First-principles data

Crystal & Space group & System & Method & Calculated band gap [eV] & observed \\
\hline
luzonite-type In$_{0.75}$Ga$_{0.25}$As & P$\bar{4}$3m, #215 & under biaxial strain of +3% in the (001) plane & r2SCAN+D4 & 0.0 & unstrained In0.75Ga0.25As (alloy, F-43m): band gap 0.57 eV (13 K, photoluminescence) \\
rutile FeF$_{2}$ & - & under biaxial strain of +2% in the (001) plane & HSE06 hybrid DFT & 3.6 & - \\